{"compound": "ScOBr", "space_group": "Pmmn", "method": "optB86b-vdW", "V/N [Å³ per atom]": 20.3, "experiment": "volume = 20.36 Å³/atom (293 K, diffraction)"}
{"compound": "OsGa24B7N32", "space_group": "P1, no. 1", "method": "r²SCAN", "V/N [Å³ per atom]": 10.3}
{"compound": "SrSbO3", "space_group": "P21/c, no. 14", "method": "r²SCAN", "V/N [Å³ per atom]": 14.3}
{"compound": "In2PdZr", "space_group": "Cmcm, no. 63", "method": "r²SCAN", "V/N [Å³ per atom]": 20.3}